compound & symmetry & system & functional & remark & result & experimental value \\
\hline
CoAl7 & Pmmm & +1.5% biaxial strain in the (001) plane & PBEsol & - & electronic density of states near the Fermi level (within about 0.2 eV) 0.365 states/eV per atom; ΔE vs. the undeformed cell 4.038 meV per atom; mean in-plane stress (negative in compression) 2.818 GPa & - \\
Sb$_{2}$O$_{2}$ClBr & - & atomically thin sheet & HSE06@PBE & - & EA 4.46 eV & - \\
O3-NaCoO2 & R-3m & -4.5% uniaxial strain along [0001], other dimensions held & GLLB-SC & - & calculated minimum direct band gap 2.587 eV & - \\
zinc-blende SnGe & - & ε$_{biax}$ = -3% in the (001) plane & RPBE & - & electronic density of states near the Fermi level (within about 0.2 eV) 0.058 states/eV per atom; ΔE vs. the undeformed cell 13.43 meV per atom; mean in-plane stress (negative in compression) -2.436 GPa & - \\
GeMn$_{2}$O$_{4}$ & Fd$\bar{3}$m, no. 227 & - & SevenNet-l3i5 (machine-learned potential) & not the ground state; without LO-TO splitting & top zone-centre optical mode 660 cm⁻¹ & - \\
MoW$_{2}$Si$_{6}$ & C222, no. 21 & -1.5% [001] uniaxial strain & HSE06 & - & calculated minimum direct band gap 0.900 eV & - \\
In$_{3}$Ga$_{2}$ScN$_{6}$ & C2/m, no. 12 & +3% strain along [001], no Poisson relaxation & r2SCAN & doubtful & hole eff. mass (directional harmonic avg.) 0.617 m_e & - \\
GaInN$_{2}$ & R$\bar{3}$m, no. 166 & - & PBEsol & - & density ρ 8.035 g/cc; average nearest-neighbour interatomic distance 2.189 Å; lattice parameter along the a axis 3.138 Å; c-axis lattice parameter 15.45 Å; mean In-site bond distance (CN = 6) 2.296 Å & - \\
V$_{3}$TaO$_{8}$ & Cmmm, no. 65 & ε$_{biax}$ = -0.8% in the (100) plane & PBEsol & - & longest Ta–neighbour distance in the first coordination sphere 1.997 Å; strain perpendicular to the (100) plane 0.289 % & - \\
gallium antimonide & Immm, no. 71 & - & SCAN & - & electronic density of states near the Fermi level (within about 0.2 eV) 0.391 states/eV per atom; mean Fermi velocity ⟨v$_{F}$⟩ 12.69 10⁵ m/s & - \\
antiperovskite InLa$_{3}$N & - & ε$_{biax}$ = -2% in the (001) plane & r2SCAN & - & density ρ 6.875 g/cc; average nearest-neighbour interatomic distance 2.742 Å; minimum distance from In to its nearest neighbors 3.561 Å; longest In–neighbour distance in the first coordination sphere 3.618 Å; strain perpendicular to the (001) plane 1.155 % & unstrained InLa3N (cubic, Pm-3m): density 6.821 g/cm³ (calculated from X-ray lattice parameter) \\
PtSSe & P3m1, no. 156 & ordered P3m1 structure with 25% unlike-atom pairs & PBE+D3(BJ) & - & formation energy per atom -0.41 eV/atom & - \\
Zn4Se3Te & Cm & - & PBEsol & - & electron band mass 0.10 m_e & - \\
ScIn$_{5}$N$_{6}$ & R3, no. 146 & - & GFN1-xTB (tight binding) & - & volume 14.5 A^3/atom & - \\
boron arsenide & P6$_{3}$/mmc, no. 194 & ε$_{biax}$ = -3% in the (0001) plane & r2SCAN+rVV10 & - & lowest optical phonon frequency at Γ (imaginary shown as negative) 26.40 cm⁻¹ & - \\
cubic antiperovskite Ca$_{3}$NBi & - & - & PBE & - & volume 23.8 A^3/atom & volume 23.36 Å³/atom (diffraction) \\
V2WMoS8 & P-6m2 & +0.75% biaxial strain in the (0001) plane & rev-vdW-DF2 & - & total magnetic moment per atom 0.12 Bohr magnetons per atom & - \\
tungsten disulfide & - & atomically thin sheet & HSE06 & - & calculated E$_{gap}$ 0.31 eV & - \\
Re$_{2}$N$_{3}$F$_{3}$ & C2, no. 5 & - & PBE & doubtful: it includes the strain energy of another functional's geometry & formation energy per atom -0.86 eV/atom & - \\
Sb$_{2}$Te$_{2}$Se & - & atomically thin sheet, +2% equibiaxial in-plane strain & PBEsol & - & ΔE vs. the undeformed cell 3.176 meV per atom; mean in-plane stress (σ$_{xx}$ + σ$_{yy}$)/2 (negative in compression) 0.636 N/m & - \\
In2PSb & P-4m2 & - & PBEsol+D3(BJ)-ATM & doubtful & arithmetic mean of the Voigt and Reuss shear moduli 22.44 GPa; aggregate Young's modulus Y (VRH) 59.53 GPa; elastic stiffness coefficient c$_{11}$ 88.51 GPa; elastic stiffness coefficient c$_{12}$ 36.87 GPa; elastic stiffness coefficient c$_{13}$ 45.74 GPa; elastic stiffness coefficient c$_{33}$ 79.80 GPa & - \\
SnGeO2 & Cm & - & vdW-DF-cx & - & volume 16.1 A^3/atom & - \\
SrPb$_{2}$P$_{2}$O$_{8}$ & R$\bar{3}$m, no. 166 & - & PBEsol & - & volume 13.2 A^3/atom & - \\
Mo6TlTe8 & R-3 & - & PET-OMat-S (machine-learned potential) & - & arithmetic mean of the Voigt and Reuss shear moduli 22.48 GPa; aggregate Young's modulus Y (VRH) 56.52 GPa; elastic stiffness coefficient c$_{11}$ 66.13 GPa; elastic stiffness coefficient c$_{12}$ 26.01 GPa; elastic stiffness coefficient c$_{13}$ 14.45 GPa; elastic stiffness coefficient c$_{33}$ 111.8 GPa & - \\